formula; symmetry; system; lab value; method; result
antiperovskite Ca3PbO; No. 221; -; volume 22.77 Å³/atom (diffraction); PBE+D3; volume 22.6 Å³/atom
LaS; No. 225; at the lattice parameters of LuS; -; GGA-PBE; "elastic constant C44 4.30 GPa; Poisson's ratio (Hill average) 0.390"